DFT results

Measurements on CuSbS2 (Pnma) find a smallest direct gap of 1.6 eV (300 K, optical absorption). chalcostibite copper antimony disulfide in Pnma was studied in GGA-PBE, where its calculated direct band gap equals 0.83 eV.

Within r2SCAN+rVV10, In₂TiCl₆ in Fm3̄m is found to have a formation energy from the elements of -1.6 eV per atom.

As measured, Ho(OH)3 (P63/m) has a volume of 8.63 Å³/atom (diffraction). holmium hydroxide in Imm2 was studied in r2SCAN+rVV10, where its mean atomic volume equals 9 Å^3/atom.

FePd6Al in Fm-3m was studied in r2SCAN meta-GGA, where its calculated band-gap energy equals 0.0 eV.

When RuO2 (P42/mnm) is measured, the formation enthalpy is -72.8 kcal/mol (298 K). Within GGA-PBE, rutile ruthenium dioxide is found to have a formation energy from the elements of -1.0 eV per atom.

Within r2SCAN meta-GGA, LiCa₂Si in P6₃/mmc is found to have a density of 1.99 g/cc, a signed distance to the hull of all other phases (positive above) of 109 meV per atom, a cohesive energy per atom of 2.90 eV per atom and a D(E_F) of 0.36 per eV per atom.

tetraphosphorus nonaoxide in Cc was studied in r2SCAN+D4, where its formation energy from the elements equals -2.0 eV per atom.

CsFeSe2 in C2 was studied in r2SCAN meta-GGA, where its magnetization M equals 0.0 μB per atom.

As measured, NaIO4 (scheelite type, I41/a) has a density of 4.174 g/cm³ (single crystal, X-ray density, X-ray diffraction). Within GGA-PBEsol, NaIO4 in P21/c is found to have a density of 4.58 g/cc.

Within GGA-PBE, SmSI in R3̄m (remark: 4f moments left out) is found to have a magnetization M of 0.0 μB per atom.

RbNiCrF6 in F-43m was studied in r2SCAN meta-GGA, where its magnetization M equals 0.6 μB per atom.

Within r2SCAN+rVV10, NaMn₂SbTe in I4₁md is found to have a mean atomic volume of 27 Å^3/atom.

Within r2SCAN+rVV10, Li₂MnBr₆ in R3̄ is found to have a largest local moment of 3.18 μ_B, a net magnetization of 0.16 T and a magnetic energy difference ΔE = E_other − E_FM (lowest-energy other order) of 3 meV per magnetic atom.

lithium hexafluorosilicate in P31c was studied in HSE06 hybrid DFT, where its mean atomic volume equals 10 Å^3/atom.

Experimentally, BiRhSe (P213) has a density of 10.47 g/cm³ (pyrite type, 298 K, ordered, X-ray density). BiRhSe in P2₁3 was studied in r2SCAN meta-GGA, where its density equals 10.19 g/cc, its signed distance to the hull of all other phases (positive above) equals -103 meV per atom and its cohesive energy per atom equals 3.89 eV per atom.

CaBeSi in P6₃/mmc was studied in r2SCAN+rVV10, where its mean atomic volume equals 19 Å^3/atom.

Experimentally, KAl(SO4)2 (anhydrous alum, trigonal P321) has a density of 2.796 g/cm³. Within r2SCAN meta-GGA, potassium aluminum sulfate in P3̄m1 is found to have a density of 2.64 g/cc, a signed distance to the hull of all other phases (positive above) of 37 meV per atom and a cohesive energy per atom of 4.78 eV per atom.

Mn₇O₁₂ in C2/m was studied in GGA-PBE, where its mean atomic volume equals 11 Å^3/atom.

Within r2SCAN+U, FeTcF7 in Cm is found to have a formation energy from the elements of -2.4 eV per atom.

Within r2SCANh, LiNi₂O₄ spinel is found to have a mean atomic volume of 9 Å^3/atom.

N₂SeS₂O₂ in C2/c was studied in r2SCAN+D4, where its magnetization M equals 0.0 μB per atom.

Experiment gives SbSI (Pnma) a density of 5.33 g/cm³ (308 K, X-ray). SbSI in P212121 was studied in r2SCAN meta-GGA, where its density equals 4.08 g/cc and its cohesive energy per atom equals 2.56 eV per atom.

Ti7Ta2 in P-62m was studied in r2SCAN meta-GGA, where its density equals 7.40 g/cc and its cohesive energy per atom equals 5.35 eV per atom.

Within GGA-PBE, Fe₂Hf₅O₁₃ in P2/m is found to have a magnetic energy difference ΔE = E_other − E_FM (lowest-energy other order) of -518 meV per magnetic atom.

Measurements on Na2MoO4 (Fd-3m) find an optical gap of 4.57 eV (absorption edge from [F(R)hv]^2 plot, UV-Vis diffuse reflectance). γ-sodium molybdate was studied in HSE06 hybrid DFT, where its calculated direct band gap equals 5.69 eV.

Within r2SCAN+U, Cs4Ni3FeO8 in Cm (remark: the magnetic order is undecided) is found to have a largest local moment of 3.60 μ_B, a net magnetization of 0.08 T and a magnetic energy difference ΔE = E_other − E_FM (lowest-energy other order) of -184 meV per magnetic atom.

Within r2SCAN meta-GGA, K₂Ge₄Se₉ in P1 is found to have a density of 4.12 g/cc, a signed distance to the hull of all other phases (positive above) of 42 meV per atom and a cohesive energy per atom of 3.23 eV per atom.

cubic cesium silver indium chloride was studied in GGA-PBE, where its formation energy from the elements equals -1.4 eV per atom.

In experiments on U2Cu3Al (MgZn2 type, P63/mmc), the density is 12.48 g/cm³ (X-ray). U2Cu3Al in P63/mmc (no spin) was studied in r2SCAN meta-GGA, where its density equals 11.85 g/cc, its cohesive energy per atom equals 4.35 eV per atom and its D(E_F) equals 1.291 per eV per atom.

Experimentally, BaCl2 (Fm-3m) has a volume of 32.95 Å³/atom (diffraction). barium chloride in P6̄2m was studied in r2SCAN meta-GGA, where its mean atomic volume equals 29 Å^3/atom.

Within HSE06 hybrid DFT, NaZn(SO₄)F in C2/c is found to have a calculated direct band gap of 6.60 eV, a density of 3.57 g/cc and a signed distance to the hull of all other phases (positive above) of -2 meV per atom.

Within r2SCAN meta-GGA, TiNbSi in P6̄2m is found to have a mean atomic volume of 16 Å^3/atom.